Compound, Symmetry, Theory, Result, experimental value
Cr2GaC, P63/mmc, rVV10, unit-cell parameter a 2.896 angstrom; c 12.560 angstrom, "a = 2.88, c = 12.61 Å (MAX phase)"
potassium silver vanadium sulfide K2AgVS4, "Fddd, No. 70", r²SCAN, volume per atom 26.4 A^3/atom, volume = 26.18 Å³/atom (diffraction)